DFT results

With DFT-HSE06, we obtain for Ga3Si4S3 [P3m1, No. 156] a theoretical lowest direct bandgap of 1.26 eV and a theoretical E_g (with SOC) of 1.23 eV.

With DFT-HSE06, we obtain for Ba2CdHfO5 [Pnma] a theoretical lowest direct bandgap of 3.50 eV.

Calculations on Ba2InAlO5 [P-6m2] with DFT-HSE06 yield a theoretical lowest direct bandgap of 3.76 eV, a ρ_calc of 5.52 g cm⁻³ and a formation energy ΔE_cp relative to the most competing phases of 22 meV per atom.

With r2SCANh, we obtain for Hf8Zr12O37S [P1] a theoretical lowest direct bandgap of 1.85 eV, a ρ_calc of 7.50 g cm⁻³ and a formation energy ΔE_cp relative to the most competing phases of 92 meV per atom.

Calculations on Ba3AsCl3 [Pm-3m] with DFT-HSE06 yield a theoretical lowest direct bandgap of 1.61 eV and a theoretical E_g (with SOC) of 1.57 eV.

With DFT-HSE06, we obtain for AlNiLiBr6 [C2, No. 5] a theoretical lowest direct bandgap of 4.03 eV and a theoretical E_g (with SOC) of 3.69 eV.

Calculations on Ta2ZnO6 [C2, No. 5] with DFT-PBEsol yield a theoretical lowest direct bandgap of 4.07 eV. In the lab, Ta2ZnO6 (Pbcn) shows a band gap of 4.36 eV.

Calculations on W2Rb2O7 [P-1, No. 2] with DFT-HSE06 yield a theoretical lowest direct bandgap of 5.43 eV.

With DFT-HSE06, we obtain for GaBeAgTe3 [Cm, No. 8] a theoretical lowest direct bandgap of 0.76 eV and a theoretical E_g (with SOC) of 0.66 eV.

Calculations on low-pressure Mg3BN3 with DFT-HSE06 yield a theoretical lowest direct bandgap of 2.53 eV.

With DFT-HSE06, we obtain for WTeO6 [R-3] a theoretical lowest direct bandgap of 3.81 eV, a ρ_calc of 6.82 g cm⁻³ and a formation energy ΔE_cp relative to the most competing phases of 27 meV per atom.

With r2SCAN+rVV10, we obtain for anatase TiO2 [I41/amd, No. 141] a theoretical lowest direct bandgap of 2.87 eV. Measurements on it find a smallest direct gap of 3.98 eV (anatase, experiment quoted from earlier work).